{"compound": "PbHgTe2", "space_group": "R-3m", "method": "PBE", "DOS within ~0.2 eV of E_F [states/eV per atom]": 0.352, "average band velocity magnitude at E_F [10⁵ m/s]": 6.149}
{"compound": "Pb2SnI6", "space_group": "P-3m1, No. 164", "system": "ε_biax = +3% in the (0001) plane", "method": "r²SCAN+rVV10", "cell volume per atom [Å3/atom]": 43}
{"compound": "Li3Te4TaO12", "space_group": "P1", "system": "-2.25% biaxial strain in the (001) plane", "method": "PBE", "cell volume per atom [Å3/atom]": 14}
{"compound": "ordered Cd0.5Hg0.5Se", "space_group": "P3m1, No. 156", "system": "ε_biax = +0.5% in the (0001) plane", "method": "PBE", "cell volume per atom [Å3/atom]": 31}
{"compound": "HfZr2N3", "space_group": "C2/m, No. 12", "method": "r2SCAN", "DOS within ~0.4 eV of E_F [states/eV per atom]": 0.315}
{"compound": "YAl3O6", "space_group": "Pm", "method": "PBE", "cell volume per atom [Å3/atom]": 11}
{"compound": "wurtzite zinc monosulfide", "experiment": "shear modulus 33.3 GPa (single crystal), Young's modulus 87.3 GPa (single crystal), C11 122 GPa (single crystal, ultrasonic), C12 66.3 GPa, C13 46 GPa (single crystal, ultrasonic)", "method": "r2SCAN", "VRH shear modulus G [GPa]": 36.02, "isotropic Young's modulus in the Voigt–Reuss–Hill (VRH) scheme [GPa]": 93.92, "C11 [GPa]": 130.3, "C12 [GPa]": 60.00, "C13 [GPa]": 45.33}
{"compound": "ZrPtS2Se2", "system": "sheet, +0.8% biaxial strain in its plane", "method": "PBE", "remark": "doubtful", "E_vac − E_VBM [eV]": 5.9}
{"compound": "ordered Cd0.5Zn0.5S0.5Se0.5", "space_group": "P3m1, No. 156", "system": "(0001) plane strained biaxially by +1.5%, remaining dimensions unchanged", "method": "Stillinger-Weber (force field)", "E(ε) − E(0) [meV per atom]": 5.377, "mean in-plane stress (negative in compression) [GPa]": 2.382}
{"compound": "K2InGaSe4", "space_group": "I-42m", "system": "on the lattice of Tl2InGaSe4", "method": "PBEsol", "average nearest-neighbor distance ⟨d_NN⟩ [Å]": 2.684, "mean K-site bond distance (CN = 10) [Å]": 3.370}
{"compound": "ordered Cd0.5Zn0.5Se0.25S0.25Te0.5", "space_group": "P3m1, No. 156", "method": "Stillinger-Weber (force field)", "cell volume per atom [Å3/atom]": 27}
{"compound": "Li4NH", "space_group": "I41/a", "system": "+1% biaxial strain in the (100) plane", "method": "PBE", "hole effective mass m_h* harmonically averaged over directions [m_e]": 2.266}
{"compound": "Pt2BC2", "space_group": "I4/mmm, No. 139", "method": "r2SCAN", "remark": "without LO-TO splitting", "highest Γ-point phonon frequency [cm⁻¹]": 1545}
{"compound": "PtNi3SiGe3", "space_group": "Pm, No. 6", "system": "ε_biax = -3% in the (001) plane", "method": "MACE-MPA-0 (machine-learned potential)", "cell volume per atom [Å3/atom]": 14}
{"compound": "ordered Sn0.5Si0.5C", "space_group": "P63mc, No. 186", "system": "uniaxial strain ∥ [11-20]: +1.5%", "method": "HSE06@PBE", "theoretical min. direct gap [eV]": 3.321}
{"compound": "ordered Cs3Cd0.5Zn0.5Br5", "space_group": "I-42m, No. 121", "system": "ε_biax = +3% in the (001) plane", "method": "PET-OMAD-S (machine-learned potential)", "cell volume per atom [Å3/atom]": 40}
{"compound": "Zr2Fe3Ge", "space_group": "P63/mmc", "system": "no spin", "method": "r2SCAN", "remark": "doubtful", "DOS within ~0.4 eV of E_F [states/eV per atom]": 1.455}
{"compound": "TiSiC2", "space_group": "P3m1, No. 156", "system": "with the lattice vectors of HfSiC2", "method": "r2SCAN", "remark": "without LO-TO splitting", "highest Γ-point phonon frequency [cm⁻¹]": 718}
{"compound": "corundum-type In2O3", "space_group": "R-3c", "system": "+1.5% uniaxial strain along [0001]", "experiment": "unstrained In2O3 (R-3c): a = 5.483, c = 14.493 Å (powder XRD); unstrained In2O3 (corundum type, R-3c): density 7.31 g/cm³ (calculated from cell)", "method": "PBEsol", "a-axis lattice constant [Å]": 5.486, "c lattice constant [Å]": 14.74, "theoretical density [g cm⁻³]": 7.203, "average nearest-neighbor distance ⟨d_NN⟩ [Å]": 2.132, "shortest In–neighbor distance in the first coordination shell [Å]": 2.132, "longest In–neighbour distance in the first coordination sphere [Å]": 2.259}
{"compound": "GaN", "space_group": "Fm-3m", "system": "on the lattice of ScN", "experiment": "GaN (rock salt, Fm-3m): bulk modulus 208 GPa (high-pressure phase, bulk sample, high-pressure X-ray diffraction)", "method": "PET-OMAD-S (machine-learned potential)", "K_0 [GPa]": 84}
{"compound": "ordered Ga0.4Al0.6N", "space_group": "I-4m2, No. 119", "system": "pressurized to 6 GPa", "method": "PBE+D3", "m_e* [m_e]": 0.27}
{"compound": "PtZnO2", "space_group": "P4/nmm, No. 129", "system": "(001) plane strained biaxially by -2.25%, remaining dimensions unchanged", "method": "rev-vdW-DF2", "remark": "doubtful", "m_e* [m_e]": 0.21}
{"compound": "Ga2NP", "space_group": "P4/mmm, No. 123", "method": "r2SCAN", "DOS within ~0.2 eV of E_F [states/eV per atom]": 0.364, "average band velocity magnitude at E_F [10⁵ m/s]": 5.714}
{"compound": "LiCuGa2S4", "space_group": "Aem2, No. 39", "method": "PBE0", "remark": "doubtful: it includes the strain energy of another functional's geometry", "energy relative to the I-4 ordering [meV per atom]": 49.72}